Calculated properties

With SOGGA11, we obtain for In3Sn2 (P-3m1) a DOS within ~0.2 eV of EF of 0.492 states/eV per atom, an elastic stiffness coefficient c11 of 44.71 GPa, an elastic stiffness coefficient c12 of 47.97 GPa, an elastic stiffness coefficient c13 of 42.87 GPa, an elastic stiffness coefficient c33 of 54.95 GPa and an elastic stiffness coefficient c44 of 11.06 GPa.
Calculations on BaMgAsBr (P4/nmm) (+2% equibiaxial strain in (110)) with DFT-LDA (remark: doubtful) yield an εs of 18.3.
Calculations on Zr3V3N4 (R32) with HSE06 hybrid DFT (remark: without LO-TO splitting) yield an ω_max(Γ) of 673 1/cm.
With r2SCAN+rVV10, we obtain for SrCo2As2 (I4/mmm) a DOS within ~0.2 eV of EF of 0.516 states/eV per atom, a spin polarization near EF of 20.47 % and a highest spin moment of any atom of 0.755 Bohr magnetons.
With PET-OMat-S+D3(BJ) (machine-learned potential), we obtain for disilver carbonate (P21/m) (-1.5% equibiaxial strain in (010)) an elastic strain energy of 1.706 meV atom⁻¹ and a mean in-plane stress (negative in compression) of -1.459 GPa.
With vdW-DF3-opt1, we obtain for AgNb2B6 (P6/mmm) a DOS within ~0.2 eV of EF of 0.332 states/eV per atom.
With GGA-PBEsol, we obtain for VFeIrPt (Pmmm) (remark: doubtful) a bulk elastic modulus of 250 GPa.
Calculations on BaCa3CdTe5 (Cm) with BEEF-vdW yield an orientationally averaged effective hole mass (harmonic average) of 0.417 mₑ.
With HSE06 hybrid DFT, we obtain for SrPtTe (I41md) (on the lattice of BaPtTe) (remark: doubtful: the k-points may have missed a band edge, or a crossing of bands) a theoretical minimum direct band gap of 0.186 eV.
With HSE06 hybrid DFT, we obtain for ordered Ba0.5Sr0.5MoO4 (Pm) (+1.6% equibiaxial strain in (100)) (remark: without LO-TO splitting) an ω_max(Γ) of 954 1/cm. As measured, unstrained Ba0.5Sr0.5MoO4 (alloy, I41/a) has a highest zone-centre phonon of 892 cm⁻¹ (FT-Raman).
With HSE06 hybrid DFT, we obtain for RbMgTlF4 (I4mm) (+1.2% biaxial strain in the (001) plane) a theoretical E_gap of 5.44 eV.
Calculations on CuAgZnSnS4 (I-4) with DFT-LDA (remark: without LO-TO splitting) yield an ω_max(Γ) of 336 1/cm.